First-principles data

## Mg2SnGeO6 (R3), at 4 GPa
HSE06 results
calculated direct band gap: 5.260 eV

## orthorhombic O4SnW, -1.2% (010) biaxial strain
HSE06@PBE results
calculated direct band gap: 1.976 eV
experiment: unstrained O4SnW (β, P213): optical gap 2.91 eV (powder, microcubes)

## monoclinic ordered Mg0.2Zn0.8O (C2/m, no. 12), [001] axis strained uniaxially by +1.5%
PBEsol+D3(BJ) results
calculated direct band gap: 1.611 eV
experiment: Mg0.2Zn0.8O (alloy, Fm-3m): smallest direct gap 4.73 eV (film, abstract says band gap)

## monoclinic GeO3Sn (C2/c, no. 15)
HSE06@PBE results
calculated direct band gap: 2.677 eV

## rhombohedral CHfOSr (R3m, no. 160), -2.4% (0001) biaxial strain
GGA-PBE results
calculated direct band gap: 0.698 eV

## monoclinic Cs2HfS3 (P2_1/m, no. 11), [001] axis strained uniaxially by -1.5%
WC results
calculated direct band gap: 1.435 eV

## orthorhombic ordered Ge0.125Si0.875 (Amm2, no. 38)
RPBE results
calculated direct band gap: 0.755 eV

## monoclinic Hf2N2O (C2/c, no. 15)
HSE06 results
calculated direct band gap: 3.268 eV

## monoclinic MgO3Zn2 (Cm, no. 8), +2% (010) biaxial strain
HSE06@PBE results
calculated direct band gap: 2.991 eV
experiment: MgO3Zn2 (alloy, P63mc): band gap 3.99 eV (film, optical transmission)

## monoclinic ordered In0.125Ga0.875Se0.5S0.5 (Cm, no. 8), [010] axis strained uniaxially by +1%
HSE06@PBE results
calculated direct band gap: 1.738 eV

## hexagonal CO2 (P6_222, no. 180), 9 GPa
HSE06 results
calculated direct band gap: 8.829 eV

## CsTlCl3 (Fm-3m), -1% biaxial strain in the (001) plane
GGA-PBEsol results
calculated direct band gap: 1.282 eV